Simulation summary

1. CoIn2 [Fddd], -1.5% uniaxial strain along [001]: MACE-MPA-0 (machine-learned potential) atomic volume 18.3 Å3/atom; vs experiment: unstrained CoIn2 (Fddd): volume 18.46 Å³/atom (diffraction)
2. Sb₈Se₅STe₆ [Cm], +3% uniaxial strain along [100]: rev-vdW-DF2 effective mass of electrons 0.15 m₀
3. CdZrSi₂O₇ [C2], -3% uniaxial strain along [100]: HSE06 largest Cd–ligand distance in the first coordination shell 2.266 Å, average transverse strain 0.991 %
4. TiCrIr6 [P-6m2]: HSE06 D(E) averaged from about 0.2 eV below to about 0.2 eV above EF 0.399 states/eV per atom, arithmetic mean of the Voigt and Reuss shear moduli 201.7 GPa, Hill Young's modulus EH 509.3 GPa, single-crystal elastic constant C11 648.7 GPa, single-crystal elastic constant C12 206.2 GPa, single-crystal elastic constant C13 203.9 GPa
5. C₁₀H₁₂Cl₂AgN₄O₂ [P-1], at 6 GPa: r2SCAN+D3(BJ)-ATM atomic volume 8.5 Å3/atom
6. CsRb2CdF5 [Immm], -0.75% biaxial strain in the (100) plane: PET-OMat-S+D3(BJ) (machine-learned potential) strain energy 0.524 meV/atom, average in-plane stress (tensile positive) -0.533 GPa
7. RuW₃Ni₂Ag₂Al₈ [Fmmm]: PBEsol (remark: without LO-TO splitting) maximum zone-center phonon frequency (no LO-TO splitting) 378 1/cm
8. KAg₂PSe₄ [I222], on the lattice of KAu2PSe4: r²SCAN (remark: doubtful) effective mass of electrons 0.97 m₀
9. FeCo₇ [Fmmm]: rMS-RPBEl D(E) averaged from about 0.2 eV below to about 0.2 eV above EF 0.609 states/eV per atom, spin polarization P close to the Fermi level -54.24 %, maximum atom-resolved spin moment 2.748 μ_B
10. Ca2OF2 [P-3m1]: HSE06 heat of formation -3.58 eV per atom
11. Ba₂ZnAl [Imm2], -0.75% biaxial strain in the (100) plane: N12 (remark: doubtful: the k-mesh, or the interpolation on it, may be too coarse) D(E) averaged from about 0.2 eV below to about 0.2 eV above EF 0.715 states/eV per atom, mean carrier speed at the Fermi energy 3.724 10⁵ m/s, strain energy 0.780 meV/atom
12. Ir3Au [I4/mmm], on the lattice of Ir3Rh: rMS-RPBEl (remark: doubtful) mean carrier speed at the Fermi energy 4.278 10⁵ m/s